1. BiSbSeTe2, sheet, -1.5% biaxial strain in its plane: PBE (remark: doubtful) E_vac − E_VBM 5.1 eV
2. LiCaP in P-62m: LDA computed E_gap 1.3 eV
3. galena (PbS) in Fm-3m, +1.5% biaxial strain in the (001) plane: PET-OMat-S (machine-learned potential) softest optical mode frequency at q = 0 (negative if unstable) -41.35 cm-1
4. K2SiO3 in Cmc21, no. 36: PBE average volume per atom 17 A^3/atom; vs experiment: K2SiO3 (P21/c): volume = 16.80 Å³/atom (diffraction)
5. MgSiN2 in R3m, no. 160: PBE low-frequency dielectric constant 10; vs experiment: MgSiN2 (Pna21): static permittivity = 10 (powder)
6. MgMnF4 in Cmmm, +3% uniaxial strain along [010]: PET-OMat-S (machine-learned potential) average volume per atom 13 A^3/atom
7. β-LiAsSe2: LDA (remark: doubtful) CBM effective mass 0.27 m_0
8. WZr2HfC4 in Cm, no. 8: PBEsol unit-cell parameter a 10.70 angstrom, b 3.218 angstrom, cell length c 5.573 angstrom, D_calc 10.42 g/cm^3, average nearest-neighbor distance ⟨d_NN⟩ 2.238 angstrom, β (conventional cell) 100.1 degrees